First-principles data

## Al$_4$Zr$_5$ (space group #193)
rev-vdW-DF2 results
volume: 19.7 Å³ per atom

## NbBr$_4$ (space group #12)
rev-vdW-DF2 results
volume: 29.2 Å³ per atom
measured: volume 28.93 Å³/atom (298 K, diffraction)

## C49 HfSi$_2$ (space group #63)
rev-vdW-DF2 results
volume: 16.3 Å³ per atom
measured: volume 16.23 Å³/atom (diffraction)

## Magnéli phase V$_4$O$_7$
rev-vdW-DF2 results
remark: open d shells are described poorly without a U
volume: 10.0 Å³ per atom
measured: volume 9.82 Å³/atom (diffraction)

## Al$_9$Co$_2$ (space group #14)
rev-vdW-DF2 results
volume: 15.0 Å³ per atom

## Ir$_3$Si$_5$ (space group #14)
rev-vdW-DF2 results
volume: 15.0 Å³ per atom

## Mo (space group Im-3m)
PBEsol results
volume: 15.4 Å³ per atom
measured: volume 15.59 Å³/atom (diffraction)

## PdF3 (space group R-3c)
rev-vdW-DF2 results
remark: open d shells are described poorly without a U
volume: 13.1 Å³ per atom
measured: volume 12.78 Å³/atom (diffraction)

## AlCu$_3$ (space group #59)
rev-vdW-DF2 results
volume: 12.3 Å³ per atom

## Cu (space group #225)
r2SCAN results
volume: 11.4 Å³ per atom
measured: volume 11.49 Å³/atom (180 K, diffraction)

## V$_3$P (space group #86)
rev-vdW-DF2 results
volume: 12.7 Å³ per atom

## ZrF$_4$ (space group #14)
rev-vdW-DF2 results
volume: 12.1 Å³ per atom
measured: ZrF4 (P42/m): volume 12.04 Å³/atom (293 K, diffraction)